Calculated properties

orthorhombic TiVO4 (Pnc2) by LDA (remark: doubtful: it includes the strain energy of another functional's geometry) => heat of formation -3.07 eV/atom
monoclinic Sr6S5Se (C2/m) by PBEsol => wavenumber of the lowest-lying optical phonon at the Brillouin zone centre (negative if imaginary) 96.98 cm-1, one-third of the trace of the high-frequency dielectric tensor 4.941, orientation-averaged phonon thermal conductivity at room temperature 6.978 W m-1 K-1, average lattice thermal conductivity of the isotopically pure crystal at room temperature 7.040 W m-1 K-1, direction-averaged n(0) 2.223
CO2 (P42/mnm), at 6 GPa by AK13 => theoretical direct band gap 8.141 eV
trigonal In3Al3N2As4 (P3m1) by MACE-MPA-0 (machine-learned potential) => G_VRH 28.14 GPa, Young's modulus (Voigt–Reuss–Hill average) 75.14 GPa, C11 116.7 GPa, C12 54.89 GPa, C13 50.68 GPa, C33 137.9 GPa
rhombohedral BiFeO3 (R3c), -1.5% uniaxial strain along [0001] by TM => magnetization M 0.00 Bohr magnetons per atom; vs measured: BiFeO3 (perovskite): saturation moment per atom 0.01 μB (in a saturating field, 5 K, weak ferromagnetism of canted antiferromagnet, epitaxial film, SQUID magnetometry)
tetragonal NbPt2 (I4/mmm) by GAM => D(E) averaged from about 0.2 eV below to about 0.2 eV above EF 0.601 states/eV per atom, average Fermi velocity 3.874 10⁵ m/s, polarization-averaged intraband plasma energy 4.265 eV, ħω_p,ab 4.291 eV, intraband plasma energy for polarisation parallel to the c axis 4.213 eV, ⟨ρλ⟩ (orientational average) 13.07 10⁻¹⁶ Ω m²
tetragonal lead titanium oxide by r²SCAN (remark: doubtful: two programs disagree under PBEsol) => c 4.355 Å; vs measured: a = 3.904, c = 4.151 Å (tetragonal)
trigonal Ti5NbC3 (P31m) by PBEsol => D(E) averaged from about 0.2 eV below to about 0.2 eV above EF 0.862 states/eV per atom
Li6PO5I (F-43m) by SevenNet-0+D3(BJ) (machine-learned potential) => bulk modulus 62 GPa
tetragonal MgPt (P4/mmm) by PBEsol (remark: doubtful) => average Fermi velocity 10.50 10⁵ m/s
Cs2Al2As2S (C2/m), at 2 GPa by PBEsol (remark: without LO-TO splitting) => top zone-centre optical mode 433 cm-1
tetragonal Nb4Mn (I4/m) by HSE06 (remark: without LO-TO splitting) => top zone-centre optical mode 251 cm-1
BaVNiP2 (I-4m2), +1.6% biaxial strain in the (110) plane, other dimensions held by HSE06 => D(E) averaged from about 0.2 eV below to about 0.2 eV above EF 0.173 states/eV per atom, spin polarisation of the electronic states near the Fermi level 53.32 %, max. atomic spin moment ms 1.662 Bohr magnetons
tetragonal Ru2Co2PtNi (P4/mmm) by r²SCAN => heat of formation 0.14 eV/atom
orthorhombic Al3P2As (Imm2) by PET-MAD-S 1.6 (machine-learned potential) => heat of formation -0.69 eV/atom
cubic Ni3AgN (Pm-3m), +3% (001) biaxial strain by TM => D(E) averaged from about 0.2 eV below to about 0.2 eV above EF 0.912 states/eV per atom, spin polarisation of the electronic states near the Fermi level -29.37 %, max. atomic spin moment ms 0.293 Bohr magnetons, energy relative to the unstrained structure 19.98 meV atom⁻¹, average of the two in-plane principal stresses (tension taken as positive) 9.231 GPa
cubic ordered LaSe0.75S0.25 (Pm-3m) by PBEsol => cell volume per atom 26.6 Å³ per atom
MgScCo3Ni (R3m) by PBEsol => theoretical E_gap 0.00 eV
trigonal AlBPSb (P3m1), +2% (0001) biaxial strain by PBEsol on HSE06 bands + spin-orbit coupling => directionally averaged electron mobility at room temperature 331.1 cm2/V·s, average electron mobility in the strained plane at room temperature 339.7 cm2/V·s, electron mobility μ⊥ (perpendicular to the strained plane, T = 300 K) 313.8 cm2/V·s, μh (300 K, directional average) 1078 cm2/V·s, μp (∥ strained plane, avg., 300 K) 1398 cm2/V·s, mobility of holes along the normal to the strained plane at room temperature 439.0 cm2/V·s
hexagonal MgV4InN2 (P-6m2) by LDA => D(E) averaged from about 0.2 eV below to about 0.2 eV above EF 0.759 states/eV per atom
trigonal HgBeZnTe3 (P3m1) by PBEsol => hole effective mass mh* harmonically averaged over directions 0.168 m_0, G_VRH 22.12 GPa, Young's modulus (Voigt–Reuss–Hill average) 57.67 GPa, C11 77.22 GPa, C12 31.45 GPa
monoclinic NbPt5 (P2/m) by r²SCAN => cell volume per atom 15.6 Å³ per atom
monoclinic AuSn (P21/m) by HISS (remark: doubtful: it includes the strain energy of another functional's geometry) => ΔE relative to P63/mmc 56.18 meV atom⁻¹
Ni4GaAlSn2 (Pmmm) by r²SCAN => wavenumber of the lowest-lying optical phonon at the Brillouin zone centre (negative if imaginary) 29.72 cm-1
tetragonal Be2CuScTe4 (I-42m) by r²SCAN => wavenumber of the lowest-lying optical phonon at the Brillouin zone centre (negative if imaginary) 69.70 cm-1, one-third of the trace of the high-frequency dielectric tensor 8.285, direction-averaged n(0) 2.878
rhombohedral Ga4C3 (R-3m), (0001) plane strained biaxially by +1.6%, remaining dimensions unchanged by HSE06 => theoretical direct band gap 1.915 eV, energy relative to the unstrained structure 8.466 meV atom⁻¹, average of the two in-plane principal stresses (tension taken as positive) 6.615 GPa
triclinic NaScGeBr3Cl3 (P1) by PET-MAD-S 1.6 (machine-learned potential) (remark: without LO-TO splitting) => top zone-centre optical mode 287 cm-1
tetragonal LaNi2P2 (I4/mmm), at 7.5 GPa by SCAN => cell volume per atom 14.5 Å³ per atom; vs measured: LaNi2P2 (I4/mmm) at ambient pressure: volume 15.47 Å³/atom (diffraction)
cubic AuAl (P213) by r²SCAN => cell volume per atom 16.5 Å³ per atom
tetragonal Na2SrMgBi2 (P-4m2) by LDA => heat of formation -0.50 eV/atom
tetragonal Ti3MoCuNi (I4/mmm), -1% (110) biaxial strain by PBEsol => wavenumber of the lowest-lying optical phonon at the Brillouin zone centre (negative if imaginary) -43.60 cm-1
tetragonal W2TiB2 (P4/mbm) by MS1 => heat of formation -0.51 eV/atom